formula & space group & system & theory & remark & result & lab value \\
\hline
InAgTe2(110) slab & I-42d & thickness t = 4.5 Å & WC & doubtful: it includes the strain energy of another functional's geometry & surface energy σ 0.27 J m⁻² & - \\
Si2GeSn & P3m1 & substitutional Sb on the Sn site (SbSn) (site 2 of 2), 1/8 substitution & optB88-vdW & - & density of states within about 0.4 eV of the Fermi energy 0.127 states/eV per atom & - \\
D019 Al3Y & - & - & PBEsol & - & unit-cell parameter a 6.232 Å; unit-cell edge length c 4.559 Å; density 3.679 g/cc; mean nearest-neighbour (NN) spacing 2.832 Å; average distance from Y to its 12 nearest neighbors 3.078 Å & a = 6.276, c = 4.582 Å; Al3Y (phase not stated): density = 3.613 g/cm³ (X-ray density) \\
Ag3CuI4 & P-43m & neutral H interstitial, 32-atom cell & r²SCAN & - & total spin magnetic moment of the cell 1 μB; maximum site-projected spin moment 0.135 μB & - \\
Al4GeO8(001) slab & C2/m & thickness t = 15.2 Å & PBE & - & surface energy σ 1.41 J m⁻² & - \\
Al2SeS & - & neutral Al monovacancy (VAl) (next to 1 Al and 3 Se) in a sheet, supercell of 36 atoms & PBEsol & doubtful: the moment doesn't fit the electron count, so bands are partly filled on this k-mesh & total spin magnetic moment of the cell 0.805 μB; maximum site-projected spin moment 0.038 μB & - \\
GeIn2Te4 & - & sheet & r²SCAN & - & work function φ 5.32 eV & - \\
Al2GaInN4 & P-42m & neutral antisite Al on the In sublattice (AlIn), supercell of 32 atoms & HSE06@PBE & - & calculated largest eigenvalue gap in the neighborhood of the Fermi level 3.043 eV; calculated energy gap between occupied and unoccupied states 3.043 eV & - \\
SnSi5C6 & Pm & - & PBE & - & conduction-band effective mass 0.30 m_e & - \\
RuRhO4 & P21/c & (001) surface, 5.1 Å film & PBE & - & work function φ 5.37 eV & - \\
RbKSn2O3 & R-3m & neutral K-on-Rb antisite, under +1% of biaxial strain in the (0001) plane (on the ordered crystal's own axes), 28-atom cell & PBE0@PBE & - & calculated largest eigenvalue gap in the neighborhood of the Fermi level 2.661 eV; calculated energy gap between occupied and unoccupied states 2.661 eV & - \\
SbBN2 & P3m1 & - & r2SCAN+rVV10 & doubtful: the average over energy may be far from the value at the Fermi level itself, and can even change the other way & density of states within about 0.4 eV of the Fermi energy 0.012 states/eV per atom & - \\
InLi & Pm-3m & neutral N interstitial defect (N_i), 32-atom cell, Li-rich growth conditions & PET-MAD-S 1.6 (machine-learned potential) & - & formation energy 0.58 eV & - \\
2H-MoTe2 & P63/mmc & sheet, 1 layer & rev-vdW-DF2 & - & electron affinity 3.97 eV & MoTe2 (P63/mmc): electron affinity = 4.14 eV (film, 5.6 nm, UPS valence edge combined with the Tauc gap) \\
InBSb2 & P-4m2 & substitutional Zn on the In site (ZnIn), 12.5% Zn doping & PBEsol & - & unit-cell parameter a 4.019 Å; unit-cell edge length c 6.176 Å; doped-site bond distance d_avg, averaged over the 4 nearest neighbours 2.591 Å; ΔV_atom/V_atom -1.852 % & - \\
Ta2NbRu9 & Cmmm & Pt substituting for Ru (site 2 of 4), 5.56% Pt & PBE & - & density of states within about 0.4 eV of the Fermi energy 1.059 states/eV per atom & - \\
C & - & B substituting for C in a sheet, under +2% of biaxial strain in its plane, 3.12% B & HSE06 & - & calculated energy gap between occupied and unoccupied states 0.000 eV & - \\
VTiCN & P4/mmm & - & r²SCAN & - & density of states within about 0.2 eV of the Fermi energy 0.521 states/eV per atom; average band velocity magnitude at E_F 4.843 10⁵ m/s & - \\
AuNa2KO2 & Pnnm & neutral K monovacancy (VK), 24-atom cell, chemical potentials of the pure elements & r²SCAN & doubtful: it includes the strain energy of another functional's geometry & formation energy 2.96 eV & - \\
Th3Na & Pm-3m & - & PET-OMat-S (machine-learned potential) & - & cell volume per atom 32.1 Å³/atom & - \\
VTiGe2Si2(100) slab & C2 & thickness t = 6.3 Å & PBEsol & - & surface energy σ 1.85 J m⁻² & - \\
Lu2IrAgBi2 & R3m & neutral Lu-on-Ir antisite, 24-atom cell, from the pure elements & rev-vdW-DF2 & doubtful: it includes the strain energy of another functional's geometry & formation energy 3.50 eV & - \\
half-Heusler NiMnAs & - & - & r²SCAN & - & density of states within about 0.2 eV of the Fermi energy 0.299 states/eV per atom; average band velocity magnitude at E_F 6.560 10⁵ m/s; spin polarisation in the vicinity of the Fermi level 74.67 %; maximum site-projected spin moment 3.893 μB & - \\
beta-FeP4 & C2/c & - & PBEsol & - & unit-cell parameter a 5.025 Å; cell parameter along the b axis 10.33 Å; unit-cell edge length c 11.01 Å; density 4.176 g/cc; mean nearest-neighbour (NN) spacing 2.193 Å; lattice parameter β (conventional cell) 90.91 degrees & a = 5.054, b = 10.407, c = 11.069 Å (crystal structure determination, on the paper's own axes); FeP4 (monoclinic, P21/c): density = 4.13 g/cm³ (298 K, X-ray density) \\